crystal & symmetry & case & theory & remark & result & measured \\
\hline
Au2O3 & Fdd2 & (010) surface, ending in O over Au, from the bulk band edges & HSE06 hybrid DFT & - & electron affinity 4.9 eV & - \\
Zn$_{5}$Te$_{4}$S & Imm2 & V$_{Zn}$ center, Wyckoff position 2a (0, 0, 0) & r²SCAN+rVV10 with HSE06 band edges & further charges may be stable & unpaired electrons (charge -1) 1; unpaired electrons (charge -2) 0.00 & - \\
intermetallic Ca$_{7}$Ni$_{4}$Sn$_{13}$(100) surface & P4/m & terminated by a half-occupied layer of Ca over Sn & r2SCAN meta-GGA & - & work function 3.2 eV & - \\
Sr4In2N & I41/amd & (101) surface, ending in Sr over SrN, Sr and In & r2SCAN meta-GGA & - & outer atoms move out from slab middle (Sr) -0.04 Å & - \\
calcium magnesium germanide (CaMgGe) & Pnma & La$_{Ca}$ center & HSE06 hybrid DFT & further charges may be stable & transition level above valence band (+1/0) 0.28 eV; transition level below conduction band (+1/0) 0.01 eV & - \\
barium gallium zirconium oxide (Ba$_{3}$Ga$_{2}$ZrO$_{8}$) & P$\bar{3}$m1 & (01$\bar{1}$2) surface, terminated by O (out of BaO$_{2}$) over BaO and Ga & r2SCAN meta-GGA & - & filled surface states above valence top 0.58 eV; empty surface states below conduction bottom 0.58 eV; tensile surface stress averaged over directions 1.4 N/m & - \\
Ca2TiNbO6 & P21/m & - & r²SCAN+U & - & net magnetic moment 0.0 μB per atom & - \\
Sc$_{2}$(SeO$_{3}$)$_{2}$(SeO$_{4}$) & P2$_{1}$/c & Cl$_{O}$ center, 4e Wyckoff site, (x, y, z) = (0.23, 0.53, 0.48) & DD-RSH-CAM & - & transition level above valence band (+1/0) 3.78 eV; transition level below conduction band (+1/0) 3.96 eV; transition level above valence band (0/-1) 4.80 eV; transition level below conduction band (0/-1) 2.94 eV & - \\
manganese sulfide (MnS$_{2}$) & Pnnm & V$_{Mn}$[0] center, Mn-rich conditions & r2SCAN meta-GGA & - & unrelaxed formation energy 4.05 eV; change of net moment -1.2 μB & - \\
lanthanum ruthenium silicide (La$_{3}$RuSi$_{3}$) & C2/m & (20$\bar{1}$) surface, terminated by La over La and La & r2SCAN meta-GGA & - & tensile surface stress averaged over directions 1.3 N/m & - \\
Ag$_{2}$In$_{2}$Se$_{3}$S & C2 & In$_{Ag}$ center, optimal growth conditions for forming the defect & r²SCAN+rVV10 with HSE06 band edges & further charges may be stable & formation energy with Fermi level in mid gap 0.66 eV & - \\
Mg$_{2}$Zn$_{3}$SeS$_{4}$ & I$\bar{4}$m2 & Li$_{Mg}$ center & r²SCAN with HSE06 band edges & further charges may be stable & emission width at 300 K (electron capture at charge 0) 0.43 eV & - \\
calcium titanium oxide (Ca$_{3}$Ti$_{2}$O$_{7}$) & Cmc2$_{1}$ & Ca$_{Ti}$ center & r²SCAN with HSE06 band edges & - & emission width at 300 K (electron capture at charge -1) 0.61 eV & - \\
strontium aluminum phosphide (Sr$_{3}$Al$_{2}$P$_{4}$) & C2/c & (110) surface, terminated by AlP over Sr & r2SCAN meta-GGA & - & tensile surface stress averaged over directions 0.9 N/m & - \\
γ′-Ni3Al & Pm-3m & (110) surface, ending in half a plane of Ni over NiAl & r2SCAN meta-GGA & - & work function 4.3 eV & - \\
Ca0.75Ba0.25F2 & Pnma & random alloy & HSE06 hybrid DFT & - & theoretical band gap with spin-orbit coupling 9.28 eV & - \\
HP-Bi$_{2}$O$_{3}$(10$\bar{1}$0) surface & P31c & terminated by O over O & r2SCAN meta-GGA & - & surface energy 0.4 J/m² & - \\
ZnSb2O4 & P42/mbc & Sb on Zn's site & r²SCAN with HSE06 band edges & - & transition level above valence band (+3/+1) 1.96 eV; transition level below conduction band (+3/+1) 1.67 eV; transition level above valence band (+1/-1) 3.18 eV; transition level below conduction band (+1/-1) 0.45 eV & - \\
monoclinic AlNbO$_{4}$ & - & Mg$_{Al}$ center, optimal growth conditions for forming the defect & r²SCAN with HSE06 band edges & - & formation energy with Fermi level in mid gap 1.06 eV & - \\
YScO$_{2}$(O$_{2}$) & Cm & self-trapped electron & r2SCAN meta-GGA & - & trapping energy 2.49 eV; level below conduction band 4.09 eV; distortion energy 1.60 eV; hopping barrier 0.87 eV & - \\
manganese germanide (Mn$_{5}$Ge$_{3}$) & P6$_{3}$/mcm & Ge and Mn on each other's sites, charge: 0 & r2SCAN meta-GGA & - & energy to exchange two nearby atoms 1.94 eV & - \\
layered monoclinic GeSe$_{2}$ & - & F$_{Se}$ center, 4e Wyckoff site, (x, y, z) = (0.23, 0.12, 0.9) & HSE06 hybrid DFT & further charges may be stable & transition level above valence band (+1/-1) 1.34 eV; transition level below conduction band (+1/-1) 1.17 eV & - \\
Mg3BiN & Pm-3m & Bi on N's site, in the growth that favours it most & r²SCAN with HSE06 band edges & - & formation energy with Fermi level at valence band top (charge +3) 4.52 eV; formation energy with Fermi level at valence band top (charge +2) 4.04 eV; formation energy with Fermi level at valence band top (charge +1) 4.01 eV; formation energy with Fermi level at valence band top (charge 0) 4.25 eV & - \\
hexagonal Y(OH)$_{3}$ & P6$_{3}$/m & F$_{O}$ center & HSE06 hybrid DFT & - & transition level above valence band (+1/-1) 3.66 eV; transition level below conduction band (+1/-1) 1.89 eV & - \\
Sb$_{2}$S$_{3}$ & C2/m & Sn$_{Sb}$ center, Wyckoff site 4i, x = 0.13, y = 0, z = 0.49 & HSE06 hybrid DFT & - & transition level above valence band (+1/-1) 0.68 eV; transition level below conduction band (+1/-1) 0.93 eV & - \\
Ba2NdRuO6 & C2/m & (100) surface, ending in 2 O over NdRu, from the bulk band edges & r2SCAN meta-GGA & 4f levels left out & ionization potential 4.5 eV & - \\
anatase TiO$_{2}$ & - & F$_{O}$–V$_{Ti}$ center & HSE06 hybrid DFT & - & binding energy (positive if they attract) (Fermi level at the conduction band's bottom) 0.77 eV & - \\
calcium scandium oxide (CaSc$_{2}$O$_{4}$) & Cmcm & O$_{i}$ center, optimal growth conditions for forming the defect & r²SCAN with HSE06 band edges & - & formation energy with Fermi level at valence band top (charge +2) 1.88 eV; formation energy with Fermi level at valence band top (charge +1) 1.90 eV; formation energy with Fermi level at valence band top (charge 0) 2.62 eV; formation energy with Fermi level at valence band top (charge -1) 6.17 eV; formation energy with Fermi level at valence band top (charge -2) 8.43 eV & - \\
cubic double perovskite Ba$_{2}$MgReO$_{6}$ & - & - & r2SCAN meta-GGA & - & net magnetic moment 0.1 μB per atom & saturation moment per atom 0.0307 μB (2 K, magnetometry at 7 T along the easy [110] axis) \\
columbite MgNb$_{2}$O$_{6}$ & - & Cl$_{O}$ center, 8d site (0.08, 0.12, 0.59) & r²SCAN with HSE06 band edges & further charges may be stable & transition level above valence band (+1/0) 3.81 eV; transition level below conduction band (+1/0) 1.39 eV & - \\
4H-SiC & P63mc & Ge on Si's site next to interstitial C & HSE06 hybrid DFT & shallow levels aren't counted & highest stable charge 2 e; lowest stable charge -2 e & - \\
intermetallic Ti$_{3}$W(20$\bar{3}$) surface & P2$_{1}$/m & terminated by Ti (out of Ti$_{3}$W) over Ti$_{2}$W (out of Ti$_{3}$W) and Ti$_{3}$W & r2SCAN meta-GGA & - & work function 3.4 eV & - \\